Simulation summary

| crystal | space group | case | method | remark | result | experimental value |
|---|---|---|---|---|---|---|
| OsRu$_2$MgSi$_4$ | P$\bar{1}$ | - | r²SCAN+rVV10 | - | ρ 7.85 g/cm3; ΔE vs. competing phases -29 meV/atom; cohesive energy 5.95 eV atom⁻¹ | - |
| AuW2N3 | P-6m2, hexagonal | - | r²SCAN | - | ρ 14.76 g/cm3; cohesive energy 5.96 eV atom⁻¹; electronic DOS g(E$_F$) 0.31 per eV per atom | - |
| TaGa$_2$Zn$_4$SbN$_8$ | Pm | - | r²SCAN | - | average volume per atom 12 Å3/atom | - |
| Pd$_7$BaClF$_{15}$ | Pm | - | r²SCAN0 | - | ρ 5.46 g/cm3; ΔE vs. competing phases 54 meV/atom | - |
| IrZr (110) surface | P2$_1$/m | - | r²SCAN | - | E$_{surf}$ 1.9 J/m^2 | - |
| WTaB$_2$ | Amm2 | - | r²SCAN | - | modulus of elasticity in shear 216 GPa; elastic modulus 532 GPa | - |
| hübnerite (manganese tungstate) | - | - | r²SCAN+U | - | largest local moment 4.18 μ_B; magnetic polarization J 0.00 T; min(E$_{non}$-FM) − E$_{FM}$ -6 meV per magnetic atom | ordered moment 4.5 μB (wolframite, monoclinic P2/c, for Mn, 9 K, neutron diffraction) |
| Cu$_{24}$AsSe$_6$S$_5$ (001) surface | P1 | slab: large | RPBE | relaxed again to a c axis 10% longer than its try's | H adsorption energy (RPBE) 0.52 eV; RPBE adsorption energy of CO -0.48 eV; difference in adsorption energy (H minus CO) calculated with the RPBE functional 1.00 eV | - |
| In$_{14}$Mg$_9$GeS$_{32}$ | Cmm2 | - | r²SCAN | - | E$_{form}$ -1.0 eV atom⁻¹ | - |
| KLiAgSbS4 | I-4 | (101) surface | r²SCAN+rVV10 | - | E$_{surf}$ 0.4 J/m^2 | - |
| RuSc$_6$NaI$_{12}$ | R$\bar{3}$ | - | r²SCAN+rVV10 | - | E$_{form}$ -1.3 eV atom⁻¹ | - |
| Co3GeSi5 | P3m1 | - | r²SCAN | - | bulk modulus B 187 GPa | - |